DFT results

rev-vdW-DF2 run on In3NSb2 (Immm) finished: heat of formation = 0.16 eV atom⁻¹
PBE+D3 run on trigonal Al2AsSb (P3m1, #156), +1% uniaxial deformation along [1-100] finished: conduction-band effective mass = 0.20 m_e
WC run on beta-tin silicon (I41/amd, #141) finished: density of states within about 0.2 eV of the Fermi energy = 0.362 states/eV per atom, average electron speed at the Fermi level = 12.60 10⁵ m/s, ΔE (vs. R-3 phase) = 87.60 meV/atom
SevenNet-l3i5+D3(BJ) (machine-learned potential) run on trigonal W2SSe3 (P-3m1, #164), P-3m1 ordering, 20% unlike pairs finished: heat of formation = -0.67 eV atom⁻¹
LAK run on orthorhombic CoPtPdNi (Pmmm, #47) finished: theoretical bandgap = 0.00 eV
GGA-PBE run on tetragonal Li2MnCoAs2 (P-4m2, #115), under biaxial strain of +1.2% in the (001) plane (remark: doubtful) finished: a-axis length = 3.862 angstrom, c-axis length = 6.202 angstrom, density = 4.983 g/cm³, avg. NN distance rNN = 2.502 angstrom, smallest first-neighbour distance of cobalt = 2.412 angstrom, first-shell Co bond distance (max.) = 2.834 angstrom
GFN1-xTB (tight binding) run on orthorhombic Ga3AlP2As2 (Amm2, #38), +1.2% uniaxial deformation along [010] finished: volume per atom = 22.8 A^3/atom
LDA run on trigonal VHfSSe3 (P3m1, #156), NSP calculation finished: density of states within about 0.4 eV of the Fermi energy = 0.520 states/eV per atom
LDA run on monoclinic zinc germanium nitride (ZnGeN2) (P21/c, #14) finished: theoretical direct band gap = 1.789 eV; vs experimental value: ZnGeN2 (beta-NaFeO2-type orthorhombic, Pna21): band gap = 3.4 eV (powder, UV-vis diffuse reflectance)
SevenNet-l3i5 (machine-learned potential) run on cubic magnesium silicide (Mg2Si) (Fm-3m, #225) finished: volume per atom = 21.4 A^3/atom; vs experimental value: volume = 21.34 Å³/atom (diffraction)
PET-OMat-S (machine-learned potential) run on cubic Ru2AlO4 (Fd-3m, #227) finished: GH = 31.02 GPa, aggregate Young's modulus Y (VRH) = 88.66 GPa, second-order elastic constant C11 = 333.9 GPa, second-order elastic constant C12 = 145.8 GPa, second-order elastic constant C44 = 11.40 GPa, Poisson's ratio (Voigt–Reuss–Hill average) = 0.429
GGA-PBEsol run on orthorhombic PbTiO2S (Pmm2, #25), at 3 GPa finished: theoretical direct band gap = 0.407 eV